First-principles data

With HSE, we obtain for antiperovskite Ba3SnO in Pm-3m (remark: without LO-TO splitting) a highest optical phonon frequency at Γ of 165 cm^-1.
With HSE, we obtain for AgCoInPd in Pmmm (remark: without LO-TO splitting) a highest optical phonon frequency at Γ of 188 cm^-1.
With r2SCAN+D3(BJ), we obtain for BaIn2O4 in Fd-3m (at 6 GPa) (remark: without LO-TO splitting) a highest optical phonon frequency at Γ of 636 cm^-1.
As measured, C2CsCu (P42/mmc) has a highest zone-centre phonon of 1945 cm⁻¹ (powder, Raman). Calculations on C2CsCu in P4/mmm with PET-OMat-S (machine-learned potential) (remark: without LO-TO splitting) yield a highest optical phonon frequency at Γ of 1951 cm^-1.
Calculations on Be3Zn2SeTe4 in R3m (-2.25% uniaxial strain along [11-20]) with r²SCAN (remark: without LO-TO splitting) yield a highest optical phonon frequency at Γ of 521 cm^-1.
Calculations on CrLa2MoO8 in C2 (+3% uniaxial strain along [001], other dimensions held) with r²SCAN (remark: without LO-TO splitting) yield a highest optical phonon frequency at Γ of 880 cm^-1.
Calculations on double perovskite AlO6Sr2Ta in Fm-3m (at 5 GPa) with GGA-PBEsol (remark: without LO-TO splitting) yield a highest optical phonon frequency at Γ of 889 cm^-1.
With r²SCAN, we obtain for InMnGaF6 in P312 (+1.5% biaxial strain in the (0001) plane) (remark: without LO-TO splitting) a highest optical phonon frequency at Γ of 503 cm^-1.